First-principles data

Task: estimate the PBEsol result for O$_{8}$PVY$_{2}$ (#119).
Answer: min. optical phonon freq. at Γ (imag. as negative) 93.96 cm-1, average high-frequency dielectric constant 3.837, mean κ$_{lat}$ (T = 300 K) 8.377 W/(m·K), 300 K lattice thermal conductivity (LTC) transverse to the c axis 7.237 W/(m·K), lattice thermal conductivity in the c direction at 300 K 10.66 W/(m·K) and orientation-averaged phonon thermal conductivity at 300 K for isotopically pure material 8.385 W/(m·K)

Q: What does r2SCAN give for Co$_{3}$Nb$_{2}$Rh$_{3}$ (#69)?
A: The ΔH$_{f}$ is -0.25 eV atom⁻¹.

Task: estimate the PBEsol result for Al$_{2}$Mn (#123).
Answer: net magnetic moment μ 0.39 μB per atom

Task: estimate the r²SCAN+SOC result for AsRh$_{4}$Sb$_{3}$Se$_{4}$ (#146).
Answer: theoretical bandgap energy 0.64 eV

Task: estimate the rMS-RPBEl result for B$_{2}$BaO$_{6}$Y (#148) (remark: doubtful: the average over energy may be far from the value at the Fermi level itself, and can even change the other way).
Answer: electronic density of states near the Fermi level (within about 0.2 eV) 0.891 states/eV per atom

Task: estimate the PBEsol result for silver(I) tetrafluoroborate (AgBF$_{4}$) (#63).
Answer: min. optical phonon freq. at Γ (imag. as negative) 15.16 cm-1, average high-frequency dielectric constant 2.211 and mean long-wavelength refractive index 1.487

Task: estimate the PBEsol result for Cu$_{2}$GeP$_{4}$Sn (#82) (remark: without LO-TO splitting).
Answer: maximum zone-center phonon frequency (no LO-TO splitting) 348 cm-1

Q: What does GW (G₀W₀@r²SCAN) give for lithium aluminum telluride (LiAlTe$_{2}$) (#140)?
A: The theoretical bandgap energy is 2.19 eV.

Task: estimate the HSE06 result for AlC$_{2}$O$_{6}$Rb (#148).
Answer: ΔH$_{f}$ -2.01 eV atom⁻¹

Task: estimate the r2SCAN result for Ag$_{3}$Ga (#221).
Answer: min. optical phonon freq. at Γ (imag. as negative) 84.67 cm-1

Q: What does PBEsol give for Cs$_{2}$Pb$_{2}$S$_{2}$Se$_{2}$Sr (#12)?
A: The average volume per atom is 33.6 Å³/atom.

Q: What does MACE-MPA-0+D3(BJ) (machine-learned potential) give for Ga2TeSe (R3m)?
A: The bulk modulus B$_{0}$ is 32 GPa.

Q: What does HSE06 give for InGa2Al3As4BiSb (Cm)?
A: The average volume per atom is 26.2 Å³/atom.

Task: estimate the MACE-MPA-0 (machine-learned potential) result for FeMg$_{3}$Mn$_{2}$Pt$_{6}$ (#65) (remark: not the ground state).
Answer: polycrystalline shear modulus in the Voigt-Reuss-Hill approximation 56.89 GPa, isotropic Young's modulus in the Voigt–Reuss–Hill (VRH) scheme 150.8 GPa, largest normal-mode wavenumber at the simulation cell's Brillouin-zone center 307.1 cm-1, alloy formation enthalpy from the P4/mmm parent compounds MgFePt$_{2}$ and MgMnPt$_{2}$ 7.545 meV atom⁻¹, VRH Poisson's ratio 0.325 and longitudinal sound velocity v$_{l}$ (polycrystalline) 4.144 km s⁻¹

Q: What does r2SCAN give for Au$_{2}$Pt$_{3}$ (#164) ((11-20) plane strained biaxially by +3%)?
A: The average volume per atom is 16.7 Å³/atom.

Task: estimate the PBEsol result for Ca4ZnAl (P4/mmm) (remark: without LO-TO splitting).
Answer: maximum zone-center phonon frequency (no LO-TO splitting) 219 cm-1

Q: What does r2SCAN give for Ga$_{5}$InP$_{6}$ (#25)?
A: The average volume per atom is 21.1 Å³/atom.

Q: What does r2SCAN give for silver thiophosphate (Ag$_{3}$PS$_{4}$) (#31)?
A: The unit-cell edge length a is 7.636 angstrom, the b-axis lattice constant is 6.910 angstrom, the c-axis lattice parameter is 6.510 angstrom, the D$_{calc}$ is 4.669 g/cm^3, the average nearest-neighbor distance is 2.235 angstrom and the shortest S–X distance (X in the first shell) is 2.047 angstrom.
As measured, it has a = 7.647, b = 6.858, c = 6.506 Å (diffraction, on the paper's own axes).

Task: estimate the r2SCAN result for CsNa2InCl6 (R3) (remark: doubtful).
Answer: harmonic mean of the directional hole effective masses 4.225 m_e

Task: estimate the MACE-MPA-0 (machine-learned potential) result for Hf$_{3}$S$_{8}$Sn (#3).
Answer: average volume per atom 22.0 Å³/atom

Task: estimate the r²SCAN-L result for Ca$_{2}$STe$_{4}$Zn$_{3}$ (#160).
Answer: average volume per atom 31.7 Å³/atom

Q: What does HSE06 give for AlCu (#47) (constrained to the PtAl lattice) (remark: doubtful)?
A: The avg. Fermi velocity v$_{F}$ is 9.370 10⁵ m/s.

Q: What does optB86b-vdW give for HfRh2Zn (Pmmm)?
A: The ΔH$_{f}$ is -0.80 eV atom⁻¹.

Task: estimate the optB88-vdW result for MoV2C2 (R-3m) (on the lattice of TiV2C2).
Answer: electronic density of states near the Fermi level (within about 0.2 eV) 0.756 states/eV per atom

Q: What does r2SCAN give for GeMgO$_{6}$Sc$_{2}$ (#164) (+1.6% (0001) biaxial strain, out-of-plane dimension fixed)?
A: The average nearest-neighbor distance is 1.985 angstrom, the shortest O–X distance (X in the first shell) is 1.894 angstrom and the longest O bond length in the first coordination shell is 2.055 angstrom.

Task: estimate the r²SCAN+SOC result for Mo$_{4}$N$_{6}$VZr (#146).
Answer: ΔH$_{f}$ -0.70 eV atom⁻¹

Q: What does MVS give for Ba$_{2}$CaPbTe$_{4}$ (#10) (remark: doubtful)?
A: The electron effective mass m* is 0.41 m_e.

Task: estimate the PET-OMAD-S (machine-learned potential) result for BaInN (P4/nmm).
Answer: largest normal-mode wavenumber at the simulation cell's Brillouin-zone center 550.0 cm-1

Q: What does optB88-vdW give for B$_{2}$Ir$_{3}$Sr (#191)?
A: The ΔH$_{f}$ is -0.51 eV atom⁻¹.

Task: estimate the LDA result for NiO$_{3}$Sr$_{2}$ (#71).
Answer: electronic density of states near the Fermi level (within about 0.2 eV) 0.428 states/eV per atom, spin polarisation of the electronic states near the Fermi level -27.98 % and highest spin moment of any atom 0.152 μ_B

Q: What does r2SCAN give for Hg$_{3}$S$_{2}$Te$_{2}$Zn (#160) (constrained to the CdHg$_{3}$S$_{2}$Te$_{2}$ lattice)?
A: The min. optical phonon freq. at Γ (imag. as negative) is 20.07 cm-1.

Q: What does PBEsol give for NbCu2Al3 (P4/mmm)?
A: The bulk modulus B$_{0}$ is 140 GPa.